RuAl in P63/mmc (lattice fixed to that of AlCu) was studied in MACE-MPA-0 (machine-learned potential), where its bulk modulus K equals 229 GPa. In the lab, unstrained RuAl (Pm-3m) shows a bulk modulus of 208 GPa (polycrystal, experimental column of Table 8).

Al3CuAg in P3m1 was studied in PBEsol, where its bulk modulus K equals 101 GPa.